Calculated properties

| Formula | Symmetry | Method | ΔEf [eV per atom] | measured |
|---|---|---|---|---|
| Li₂Ag₄InGa | P4/mmm | DFT-r2SCAN | -0.21 | - |
| HfNiCuAl | F4̄3m | DFT-r2SCAN | -0.51 | - |
| Ti2Ni3Zn | P-3m1 | DFT-r2SCAN | -0.39 | - |
| La₂Pd₃InGe₄ | P4̄m2 | DFT-r2SCAN | -0.81 | - |
| ScCoAsH | P4/nmm | DFT-r2SCAN | -0.71 | - |
| Rb₃Pa₂PuO₉ | P3̄m1 | DFT-r2SCAN | -3.15 | - |
| MgZrBi₂ | P4/mmm | r²SCAN+rVV10 | -0.26 | - |
| Ba3Br5Cl | C2/c | r²SCAN+rVV10 | -2.61 | - |
| CoPd₂Pt | P4/mmm | DFT-r2SCAN | -0.02 | - |
| ordered Cs₂Te₀.₅S₀.₅ | P4/mmm | r²SCAN+rVV10 | -1.23 | - |
| tetragonal LiMnO₂ | I4₁/amd | r²SCAN+U | -2.16 | formation enthalpy = -2.167 eV per atom |
| YRhPtZn | F4̄3m | DFT-r2SCAN | -0.78 | - |
| CoGaRhO4 | P4122 | r²SCAN+U | -1.55 | - |
| KAgPuS₃ | Cmcm | r²SCAN+rVV10 | -1.40 | - |
| ScHfRh | P4/nmm | DFT-r2SCAN | -0.66 | - |
| RuBr₃ | Pmmn | r²SCAN+rVV10 | -0.41 | RuBr3 (phase not stated): formation enthalpy = -138 kJ/mol (298.15 K) |